Calculated properties

[PBEsol] LaFe2AsN in #63, +2% (100) biaxial strain: volume = 14.3 Å³ per atom
[PBE] hexagonal diamond Si in #194: volume = 20.5 Å³ per atom; vs experimental value: Si (Fd-3m): volume 20.02 Å³/atom (298 K, diffraction)
[LDA] orthorhombic ZnSiN2: volume = 10.1 Å³ per atom
[PBE] K4ZnBiAs in #160: volume = 41.8 Å³ per atom
[PBE] Ge3Si3N8 in #174, +1.6% (11-20) biaxial strain: volume = 12.0 Å³ per atom
[LDA] Li2VNbO6 in #148: volume = 9.5 Å³ per atom
[r²SCAN] Ga6AlN7 in C2/m, +1% biaxial strain in the (100) plane: volume = 9.3 Å³ per atom
[PBEsol] L11 NiCu: volume = 10.8 Å³ per atom
[CHGNet 0.3.0 (machine-learned potential)] NaBiTi2O6 in #12, +2% (100) biaxial strain: volume = 16.2 Å³ per atom
[PBE] fcc Rh: volume = 14.1 Å³ per atom; vs experimental value: volume 13.75 Å³/atom (diffraction)
[SevenNet-l3i5 (machine-learned potential)] Ta2NbWMo2 in #35, +1% (100) biaxial strain: volume = 17.1 Å³ per atom
[PW91] Si2GeSn in #25, +1% [001] uniaxial strain: volume = 24.8 Å³ per atom
[PBE] Ga4As3P in P-43m: volume = 23.3 Å³ per atom
[r²SCAN] Sn4Se5S3 in Cm, -2% biaxial strain in the (010) plane: volume = 25.1 Å³ per atom
[PBE+D3(BJ)] InB3N3Sb in #25, 2 GPa: volume = 17.5 Å³ per atom
[LDA] MgZnF4 in #65: volume = 10.7 Å³ per atom
[MACE-MPA-0 (machine-learned potential)] Co3C in #62, -2.4% [100] uniaxial strain: volume = 8.8 Å³ per atom
[PET-OMAD-S (machine-learned potential)] Cd6S3SeTe2 in #156, -1.5% [11-20] uniaxial strain: volume = 28.1 Å³ per atom
[MEAM (force field)] body-centered cubic Mo, 3 GPa: volume = 15.4 Å³ per atom; vs experimental value: Mo (Im-3m) at ambient pressure: volume 15.57 Å³/atom (diffraction)
[PBE] Na2O in P63/mmc: volume = 13.7 Å³ per atom; vs experimental value: Na2O (Fm-3m): volume 14.25 Å³/atom (diffraction)
[LDA] Ru2PS2Br in #4: volume = 15.5 Å³ per atom
[PBEsol] SrMnBi2 in #129: volume = 28.4 Å³ per atom; vs experimental value: SrMnBi2 (I4/mmm): volume 30.32 Å³/atom (diffraction)
[LDA] SnGeBi2Te5 in #160: volume = 31.4 Å³ per atom
[PET-OMAD-S (machine-learned potential)] Ga3Al3NSb5 in #156: volume = 25.8 Å³ per atom